First-principles data

## hexagonal LiTc6Ir [P-6m2]
DFT-r2SCAN results
formation energy: -0.02 eV atom⁻¹

## tetragonal Cu(BF4)F [P4/n]
r2SCAN+U+rVV10 results
bulk modulus K: 55 GPa

## hexagonal VS (vanadium monosulfide) [P63/mmc]
DFT-r2SCAN results
calculated density: 4.40 g/cm³
decomposition energy ΔEd (compound minus competing phases): -95 meV/atom
energy of cohesion: 5.13 eV atom⁻¹
measured: density = 4.89 g/cm³ (hexagonal, theoretical density)

## monoclinic Ta6O (10-1) [C2/c]
DFT-r2SCAN results
surface energy σ: 2.52 J m⁻²

## rhombohedral LuBr3 (lutetium bromide) [R-3c]
DFT-r2SCAN results
m*_DOS,e: 1.78 m₀
DOS effective mass md* for holes: 1.44 m₀
smallest splitting between the lowest and next conduction bands near the conduction band minimum: 0.10 eV
electron effective mass in the lightest direction: 0.75 m₀
heaviest principal electron mass: 0.95 m₀
energy separation between the CBM and the opposite-spin conduction band edge: 0.00 eV

## TiTaO4 [Cmmm], (010) surface
DFT-r2SCAN results
work function φ: 4.16 eV

## tetragonal SiO2 (silica) [I-4]
DFT-r2SCAN results
remark: without LO-TO splitting
highest phonon wavenumber at q = 0 (without LO–TO splitting): 1224 cm⁻¹
measured: SiO2 (P42/mnm): highest zone-centre phonon = 966.2 cm⁻¹ (Raman)

## monoclinic In2Ga2SiTe4 [C2]
r2SCAN+rVV10 results
bulk modulus K: 36 GPa

## orthorhombic Ba2SrOs3Ir3B6 (113) [F222]
DFT-r2SCAN results
surface energy σ: 1.22 J m⁻²

## monoclinic K2SrBeI4Br2 [C2/c]
DFT-r2SCAN results
calculated density: 3.31 g/cm³
decomposition energy ΔEd (compound minus competing phases): 42 meV/atom
energy of cohesion: 3.08 eV atom⁻¹

## tetragonal FeAl (iron monoaluminide) [P4/mmm]
DFT-r2SCAN results
atomic volume: 12.6 Å3/atom
measured: FeAl (Pm-3m): volume = 12.32 Å³/atom (diffraction)

## orthorhombic ScPtCd (001) [Cmcm]
DFT-r2SCAN results
surface energy σ: 1.19 J m⁻²

## orthorhombic Ba2IrB [Cmcm]
r2SCAN, from the Fermi surface results
⟨ωp⟩ (r2SCAN): 3.47 eV

## orthorhombic Sc2ZrO5 [Cmcm], temperature: 300
Boltzmann equation in the hybrid HSE06 results
average κL at 300 K (HSE06, BTE): 13.35 W/mK
smallest principal value of the HSE06 BTE lattice thermal conductivity tensor at 300 K: 11.11 W/mK
lattice thermal conductivity anisotropy ratio κ_max/κ_min at 300 K (BTE, HSE06): 1.34
average fractional linewidth Γ/ω at T = 300 K from the HSE06 phonon BTE: 1.56 %
fractional contribution of the wave-like channel to κph at T = 300 K (BTE, HSE06 force constants): 3.62 %

## orthorhombic KSiAsTe [Pca21]
DFT-HSE06 results
calculated direct band gap: 2.40 eV
calculated band gap including spin-orbit coupling: 1.87 eV

## triclinic Zr7TiNb8O24N8 [P1]
DFT-HSE06 results
remark: without LO-TO splitting
highest phonon wavenumber at q = 0 (without LO–TO splitting): 852 cm⁻¹